First-principles data

Task: estimate the PBEsol result for a neutral vacancy on the O sublattice (next to 2 Cr and 1 Zr) in Cr2TaZrO8 (space group Cmmm, orthorhombic) (24-atom cell).
Answer: DOS within ~0.4 eV of EF 0.173 states/eV per atom, spin polarization near the Fermi level 98.10 %, net spin magnetization integrated over the cell 12 Bohr magnetons and largest single-site spin moment (m_max) 2.395 Bohr magnetons

Q: What does GAM give for GaPdY2 (space group P4/mmm, tetragonal)?
A: The DOS within ~0.4 eV of EF is 0.666 states/eV per atom.

Task: estimate the PBEsol result for Al incorporated on the Co sublattice (next to 4 B, 2 Co and 9 Fe) in NiCo4Fe3B4 (space group Amm2, orthorhombic) (1 in 12).
Answer: DOS within ~0.4 eV of EF 0.935 states/eV per atom, spin polarization near the Fermi level -30.98 %, net spin magnetization integrated over the cell 23.37 Bohr magnetons and largest single-site spin moment (m_max) 1.740 Bohr magnetons

Q: What does HSE06 give for the (11-20) facet of AlW2NbN4 (space group P3m1, trigonal) (6.0 Å film)?
A: The theoretical smallest valence-to-conduction band gap at the same k-point is 0.477 eV.

Q: What does AM05 give for Mn substituting for Rh in Ru2RhAl3 (space group P4/mmm) (1 in 4)?
A: The DOS within ~0.4 eV of EF is 0.575 states/eV per atom, the spin polarization near the Fermi level is -9.05 %, the net spin magnetization integrated over the cell is 3.442 Bohr magnetons and the largest single-site spin moment (m_max) is 3.021 Bohr magnetons.

Q: What does HSE06 give for BiAgSr (space group Pnma, orthorhombic) (remark: doubtful: it includes the strain energy of another functional's geometry)?
A: The formation energy is -0.69 eV atom⁻¹.

Task: estimate the vdW-DF2 result for W4Mo4Cr (space group Fmmm) (remark: doubtful: it includes the strain energy of another functional's geometry).
Answer: formation energy 0.10 eV atom⁻¹

Task: estimate the GAM result for the (11-20) facet of ZnRh2Ba2 (space group R-3m, rhombohedral) (8.9 Å film).
Answer: electron work function 2.54 eV

Q: What does PBEsol give for NiAs-type ScTe?
A: The DOS within ~0.2 eV of EF is 0.775 states/eV per atom and the Fermi velocity averaged over the Fermi surface is 3.434 10⁵ m/s.

Q: What does PBEsol give for Zn5FeSc6 (space group Immm, orthorhombic)?
A: The wavenumber of the lowest-lying optical phonon at the Brillouin zone centre (negative if imaginary) is 61.14 cm^-1.

Task: estimate the PBEsol result for neutral interstitial H in TiSnF6 (space group C2/c, monoclinic) (48-atom cell).
Answer: net spin magnetization integrated over the cell 1 Bohr magnetons and largest single-site spin moment (m_max) 0.209 Bohr magnetons

Q: What does TM give for a neutral Se vacancy (next to 1 Au and 3 Ni) in AuNi5Se8 (space group F-43m) (28-atom cell, from the pure elements) (remark: doubtful: it includes the strain energy of another functional's geometry)?
A: The defect formation energy is 1.37 eV.

Task: estimate the LDA result for AlAgBaGe2 (space group I-4m2, tetragonal).
Answer: DOS within ~0.4 eV of EF 0.366 states/eV per atom

Task: estimate the r²SCAN result for O incorporated on the F sublattice (2-fold site) in AlIn2F6 (space group C2/m, monoclinic) (4.17% O).
Answer: relative change in volume per atom 6.375 %

Task: estimate the PBEsol result for InPd2Zr3 (space group P4/mmm, tetragonal).
Answer: mean atomic volume 19.0 Å³ per atom

Q: What does HSE06 give for the (110) facet of TlCs4Cl5 (space group I4, tetragonal) (15.1 Å film)?
A: The theoretical smallest valence-to-conduction band gap at the same k-point is 5.171 eV.

Q: What does PBEsol give for hcp Ag (space group P63/mmc)?
A: The a-axis lattice constant is 2.865 angstrom and the unit-cell edge length c is 4.704 angstrom.
As measured, it has a = 2.93, c = 4.79 Å (diffraction).

Task: estimate the r²SCAN result for the (0001) facet of Al4Cu2Fe (space group R-3m, rhombohedral) (19.7 Å film) (remark: doubtful).
Answer: specific surface energy 1.31 J/m2

Task: estimate the N12 result for the (010) facet of ZnCd2PbSe4 (space group Cm, monoclinic) (4.2 Å film).
Answer: electron affinity (EA) 2.81 eV

Q: What does r²SCAN give for a neutral Ga vacancy (3-fold site) in Ba2Sr3InGa5 (space group P-6m2) (33-atom cell, from the pure elements)?
A: The defect formation energy is 1.40 eV.

Task: estimate the r²SCAN result for a neutral vacancy on the Fe sublattice (site 4 of 5) in AlFe14Si (space group P4/mmm, tetragonal) (32-atom cell).
Answer: average outward displacement of the defect's nearest neighbors -0.104 angstrom and largest atomic shift in the host crystal 0.105 angstrom

Task: estimate the PBEsol result for Se substituting for As (site 2 of 2) in Ba2GeAs2 (space group P21/c) (1 in 16) (remark: doubtful: the moment doesn't fit the electron count, so bands are partly filled on this k-mesh).
Answer: theoretical width of the largest electronic gap close to EF 0.431 eV and theoretical highest occupied to lowest unoccupied eigenvalue gap 0.000 eV

Task: estimate the r²SCAN result for Sn incorporated on the Ir sublattice in A15 IrMo3 (1 in 8).
Answer: substitutional energy 0.74 eV

Task: estimate the r²SCAN result for Si incorporated on the O sublattice (site 3 of 4) in h-InYO3 (1 in 18).
Answer: unit-cell edge length c 12.36 angstrom, average bond length at the dopant site (4 nearest neighbors) 2.468 angstrom and relative change in volume per atom 5.189 %